First-principles data

As measured, HfGeO4 (I41/a) has a volume of 10.34 Å³/atom (diffraction).
Task: estimate the PBE result for hafnium germanate (HfGeO4) in P-4m2.
Answer: volume 11 Å³ per atom

Q: What does PBEsol give for the Ni-Ag-Sn compound Ni2AgSn in Fm-3m ((110) biaxial strain, ε = +2.4%)?
A: The volume is 14 Å³ per atom.

Q: What does PET-OMat-S (machine-learned potential) give for Al2PSb in P-4m2 (uniaxial strain ∥ [100]: -1.2%)?
A: The volume is 25 Å³ per atom.

Q: What does PBEsol give for Na2CuCl3 in P-3m1?
A: The volume is 19 Å³ per atom.